Simulation summary

## CoSeCl [C2/m, #12]
rVV10 results
remark: doubtful: it relaxed to a cell whose proportions differ from the given one's by over 8%
mean atomic volume: 19.3 Å³/atom

## NiCo (112̄0) surface [P6̄m2, #187], 6.1 Å thin film
DFT-PBEsol results
N(E) within ~0.2 eV of E_F: 1.382 states/eV per atom
spin polarization near E_F: -77.82 %
largest local magnetic moment (spin contribution): 1.964 μB

## AlGaAsSb [R3m, #160]
B1WC results
computed largest eigenvalue gap in the neighborhood of the Fermi level: 0.546 eV
computed energy gap between occupied and unoccupied states: 0.546 eV

## Bi₂Sr₄O (100) surface [I4mm, #107], 5.0 Å thin film
DFT-PBEsol results
computed direct band gap: 0.524 eV

## Ni₃TlO₆ [C2/m, #12]
DFT-r2SCAN results
incompressibility: 69 GPa

## Ir₂Mg₂Si [P4/mbm, #127], neutral V_{Si}, 40-atom cell, chemical potentials of the pure elements
DFT (LDA) results
remark: doubtful: it includes the strain energy of another functional's geometry
energy of formation: 2.64 eV

## Pb₅S₂SeTe₂ [Imm2, #44]
HSEsol results
computed bandgap energy: 0.68 eV

## AlZnRhIr [P4̄3m, #215]
DFT-HSE06 results
E_form: -0.90 eV per atom

## Mn₂Ge [I4/mmm, #139], Fe_{Mn} (12-fold site), doped with 12.5% iron
PBEsol+DMFT results
largest long-lived d-shell local moment in the paramagnetic state: 2.201 μB
highest instantaneous on-site magnetic moment of the d electrons: 2.798 μB

## tetragonal antiperovskite Li₂HOCl
r2SCAN+rVV10 results
hole effective mass m_h* harmonically averaged over directions: 1.382 m0

## AgAu₂Mn (100) surface [I4̄m2, #119], 6.0 Å thin film
DFT-PBEsol results
computed bandgap energy: 0.00 eV

## RbCrO3Cl [P21/c], neutral Li interstitial, 24-atom cell
DD-PBE0 results
remark: doubtful
computed largest eigenvalue gap in the neighborhood of the Fermi level: 2.588 eV

## Si [Ia-3], Zn substituting for Si, 1 in 64
DFT-r2SCAN results
unit cell dimension a: 6.642 Å
doped-site bond distance d_avg, averaged over the 4 nearest neighbours: 2.476 Å
relative change in volume per atom: -0.215 %

## perovskite ZrLaNO₂, C_{N}, 1/8 substitution
r2SCAN+D3(BJ) results
remark: doubtful
total magnetic moment per cell: 0.333 μB
largest local magnetic moment (spin contribution): 0.166 μB

## Ti₄As₃ [I4̄3d, #220], Ga_{As}, 1/12 substitution
DFT-r2SCAN results
unit cell dimension a: 7.668 Å
doped-site bond distance d_avg, averaged over the 8 nearest neighbours: 2.679 Å
relative change in volume per atom: -0.008 %

## Sn₃Cu₂Au (112̄0) surface [R3̄, #148], 3.6 Å thin film
DFT-r2SCAN results
surface formation energy: 0.64 J m-2

## indium disilicate (In₂Si₂O₇) [C2/m, #12], Ti_{Si}, 1/6 substitution
r2SCAN+rVV10 results
substitution energy E_sub: -0.21 eV

## CdAg₂GeS₄ [Pmn2₁, #31], Mo_{Ag}, 1/8 substitution
DFT-r2SCAN results
unit cell dimension a: 7.821 Å
lattice constant b: 6.974 Å
cell parameter along the c axis: 6.767 Å
doped-site bond distance d_avg, averaged over the 4 nearest neighbours: 2.315 Å
relative change in volume per atom: 0.246 %

## SnGeSe₂ [P2₁/c, #14], 2D sheet, 2 monolayers
HISS results
conduction-band effective mass: 0.24 m0

## FeMn₅, (010) surface slab, thickness of about 11 Å, with substitution of the outermost Mn by V
DFT-PBEsol results
remark: doubtful
net spin moment: 0.04 μ_B/atom

## TaScCa₂O₆ [Fm3̄m, #225]
rSCAN results
mean atomic volume: 12.8 Å³/atom

## RhCa₈ (111) surface [Fm3̄m, #225], 19.1 Å thin film
DFT (LDA) results
remark: doubtful: it includes the strain energy of another functional's geometry
surface formation energy: 0.42 J m-2

## Ba5Nb4O15 [P-3m1]
DD-RSH-CAM results
computed largest eigenvalue gap in the neighborhood of the Fermi level: 5.083 eV
computed energy gap between occupied and unoccupied states: 5.083 eV
experimental value: band gap = 3.78 eV (powder, diffuse reflectance)

## Co₅Fe₂Ti [I4/mmm, #139]
PET-OMat-S (machine-learned potential) results
remark: without LO-TO splitting
top zone-centre optical mode: 290 cm⁻¹